WC-type zirconium monotelluride by HSE06 (remark: without LO-TO splitting) -> ω_max(Γ) 212 cm^-1
monoclinic ZrNbSe₂Te₂ (P2/m) by HSE06+D3(BJ) (remark: without LO-TO splitting) -> ω_max(Γ) 285 cm^-1
orthorhombic Ta-Hf-Mo-Co compound TaHf₂MoCo₂ (Fmm2) by SevenNet-l3i5 (machine-learned potential) (remark: without LO-TO splitting) -> ω_max(Γ) 206 cm^-1
K3ZnF6 (P-1), -1.5% biaxial strain in the (001) plane by PBEsol (remark: without LO-TO splitting) -> ω_max(Γ) 442 cm^-1
SrMgZnAl (F-43m), at 1.5 GPa by r²SCAN (remark: without LO-TO splitting) -> ω_max(Γ) 230 cm^-1
tetragonal ordered Sr₀.₅Ca₀.₅O (I4₁/amd) by PBEsol (remark: without LO-TO splitting) -> ω_max(Γ) 348 cm^-1
orthorhombic Pt-Ni compound PtNi₂ (Cmcm) by r²SCAN (remark: without LO-TO splitting) -> ω_max(Γ) 255 cm^-1
rhombohedral Sb₂S₂Se (R3m) by MACE-MPA-0+D3(BJ) (machine-learned potential) (remark: without LO-TO splitting) -> ω_max(Γ) 268 cm^-1
monoclinic Mg₂Cd₄TeSSe₄ (C2/m), biaxially strained by -0.75% in the (001) plane by SevenNet-l3i5 (machine-learned potential) (remark: without LO-TO splitting) -> ω_max(Γ) 235 cm^-1
rhombohedral ordered CdS₀.₈Se₀.₂ (R3m), P = 4 GPa by Stillinger-Weber (force field) (remark: without LO-TO splitting) -> ω_max(Γ) 398 cm^-1
rhombohedral NaZr₂PTe₂ (R3̄m) by PBEsol (remark: without LO-TO splitting) -> ω_max(Γ) 365 cm^-1
cubic ordered Mg₀.₅Zn₀.₅Lu (Fm3̄m) by HSE06 (remark: without LO-TO splitting) -> ω_max(Γ) 236 cm^-1
zinc-blende gallium(III) arsenide (F4̄3m), shear strain of +2.25% between the [001] and [110] directions by r²SCAN (remark: without LO-TO splitting) -> ω_max(Γ) 268 cm^-1 [measured: unstrained GaAs (F-43m): highest zone-centre phonon 269.1 cm⁻¹ (polycrystal, 295 K, micro-Raman)]
CsAlTe2 (C2), on the lattice of CsGaTe2 by r²SCAN (remark: without LO-TO splitting) -> ω_max(Γ) 364 cm^-1
YRu2GeSi (I4mm) by PBEsol (remark: without LO-TO splitting) -> ω_max(Γ) 402 cm^-1
trigonal Hf-Ti-Pt compound Hf₂TiPt₉ (P3̄m1), -2.25% biaxial strain in (0001), no Poisson relaxation by r²SCAN (remark: without LO-TO splitting) -> ω_max(Γ) 214 cm^-1